SevenNet-l3i5 (machine-learned potential) gives Ta3AlC [Pm-3m] a K0 of 246 GPa.

PBEsol predicts that cooperite (PtS) has a softest optical mode frequency at q = 0 (negative if unstable) of 107.2 1/cm, a direction-averaged lattice contribution to the thermal conductivity at 300 K of 56.28 W/m-K, a κph(300 K) perpendicular to the c axis of 56.40 W/m-K, a phonon thermal conductivity along the c-axis at 300 K of 56.03 W/m-K and an average lattice thermal conductivity of the isotopically pure crystal at 300 K of 58.35 W/m-K.

LDA gives bcc Na a cell volume per atom of 33 Å³ per atom. As measured, Na (Im-3m) has a volume of 39.49 Å³/atom (293 K, diffraction).

PBEsol gives tetragonal GaAlSb₂ [P4̄m2] a cell volume per atom of 29 Å³ per atom.